Calculated properties

r2SCAN meta-GGA gives FeRuBa2O6 in Fm-3m, No. 225 (uniaxially strained by -1.5% along [111]) a calculated band gap of 0.17 eV.
mBJ predicts that SiC in P3m1 (-1% uniaxial strain along [1-100]) has an electron effective mass of 0.39 mₑ. Experimentally, unstrained SiC (α, wurtzite, P63mc) has an electron mass of 0.6 m_e.
SevenNet-0 (machine-learned potential) gives ZrHf5C2 in C2, No. 5 a lowest q = 0 optical phonon frequency ν_opt (minus sign if imaginary) of 51.81 1/cm.
rVV10 predicts that SnTe2 in Pa-3, No. 205 (relaxed from the pyrite structure) has a compression modulus of 31 GPa.
MACE-MPA-0 (machine-learned potential) gives UGa in P-6m2 a mean atomic volume of 19.1 Å^3/atom. As measured, UGa (Cmcm) has a volume of 21.03 Å³/atom (diffraction).
rVV10 gives CrCa2O3Br in P4/nmm, No. 129 (remark: not the ground state) a ΔHf of -2.64 eV atom⁻¹.
r²SCAN+rVV10 gives Pt3MoS8 in C2/m, No. 12 a mean density of states in a window of roughly ±0.4 eV centred on EF of 0.284 states/eV per atom.
HSE12s predicts that TaCuB in Cmcm (at 8 GPa) has a mean atomic volume of 11.1 Å^3/atom.